Simulation summary

[LDA] Cd3ZnS3Se (#6): atomic volume = 23.1 Å³/atom
[rev-vdW-DF2] ordered MoS0.5Se1.5 (#156): atomic volume = 20.1 Å³/atom
[GGA-PBE] ordered Ta0.5Nb0.5C (#187): atomic volume = 13.2 Å³/atom
[rev-vdW-DF2] WMoS2Se2 (P-6m2), -1.5% biaxial strain in the (0001) plane: atomic volume = 19.0 Å³/atom
[GGA-PBEsol] InGaAlSb3 (#44), +1% biaxial strain in the (100) plane: atomic volume = 31.1 Å³/atom
[rev-vdW-DF2] ordered Si0.25Ge1.75Mo (#6), -0.5% biaxial strain in the (001) plane: atomic volume = 15.9 Å³/atom
[r²SCAN] Ti3TaSi4 (Pmmm): atomic volume = 14.8 Å³/atom
[SevenNet-l3i5 (machine-learned potential)] Sr2BiNbO6 (#123): atomic volume = 15.6 Å³/atom
[MACE-MPA-0 (machine-learned potential)] Zr2TiSiO8 (I-4m2), +1% biaxial strain in the (001) plane: atomic volume = 12.2 Å³/atom
[rigid-ion Morse (force field)] MnAl2O4 spinel (#227), -1.6% biaxial strain in the (001) plane: atomic volume = 9.7 Å³/atom
[SevenNet-l3i5+D3(BJ) (machine-learned potential)] In2AlN3 (#44), -1.2% uniaxial strain along [001]: atomic volume = 13.8 Å³/atom
[SevenNet-0 (machine-learned potential)] NiPt3Si4 (#6), +2% biaxial strain in the (100) plane: atomic volume = 14.8 Å³/atom
[SCAN] cubic SbK3 (#225): atomic volume = 37.0 Å³/atom; vs experimental value: volume = 38.29 Å³/atom (diffraction)
[SevenNet-0 (machine-learned potential)] Sc2GaAlO6 (#187): atomic volume = 11.0 Å³/atom
[PET-OMAD-S (machine-learned potential)] TiSiC2 (#160), +3.6% uniaxial strain along [0001]: atomic volume = 11.9 Å³/atom
[GGA-PBE] L10 FePt (#123), at 20 GPa: atomic volume = 12.9 Å³/atom; vs experimental value: FePt (P4/mmm) at ambient pressure: volume = 13.80 Å³/atom (diffraction)